Calculated properties

Ta6CN5 (P-6m2) / r2SCAN+SOC / volume: 11 Å³ per atom
MgGeO3 (magnesium metagermanate) (P21/m, #11), under biaxial strain of +3.6% in the (001) plane, other dimensions fixed / r2SCAN+D3(BJ) / computed smallest direct gap: 3.768 eV; vs lab value: unstrained MgGeO3 (Pbca): optical gap = 5.68 eV (polycrystal, 295 K, diffuse reflectance)
Tl2PdHgI6 (C2/m) / r2SCAN / density: 6.028 g/cm³ / mean distance to the nearest neighbour: 2.811 Å / lattice constant a: 12.61 Å / lattice constant b: 7.926 Å / lattice constant c: 9.033 Å / β of the conventional cell: 115.7 °
Ag2HgSiSe4 (I-42m, #121), shear strain of +4.5% between the [110] and [001] directions / PBEsol / energy relative to the unstrained cell: 3.225 meV/atom / shear stress: 0.913 GPa
Cr2WRh9 (P-3m1, #164) / HSE06 (remark: doubtful) / volume: 14 Å³ per atom
ScCuSnS3 (P21/m) / PBEsol / lowest optical phonon at the zone centre (negative if imaginary): 34.10 cm⁻¹
CdGeP2 (cadmium germanium phosphide) (I-42d, #122), in the CdGeAs2 lattice / r2SCAN (remark: without LO-TO splitting) / highest zone-center phonon: 319 cm⁻¹
VIr (Pm-3m, #221) / PBEsol / volume: 14 Å³ per atom; vs lab value: VIr (P4/mmm): volume = 13.79 Å³/atom (diffraction)